First-principles data

crystal	space group	functional	volume [Å³/atom]	experiment
LaAlO3	Cmcm	DFT-r2SCAN	13.6	LaAlO3 (Pm-3m): volume 11.08 Å³/atom (diffraction)